Calculated properties

r²SCAN+rVV10 predicts that Ta<sub>2</sub>N (R-3m) has a cell volume per atom of 13.3 A^3/atom. PET-MAD-S 1.6 (machine-learned potential) predicts that Li<sub>2</sub>BrCl (P-3m1) (3 + 3 superlattice) has a cell volume per atom of 18.6 A^3/atom. GGA-PBEsol gives Ta<sub>2</sub>Mo<sub>2</sub>CN (P2/m) a cell volume per atom of 12.7 A^3/atom. In experiments on HfCl4 (P2/c), the volume is 27.35 Å³/atom (diffraction). MACE-MPA-0+D3(BJ) (machine-learned potential) predicts that HfCl<sub>4</sub> (P2/c) has a cell volume per atom of 27.8 A^3/atom.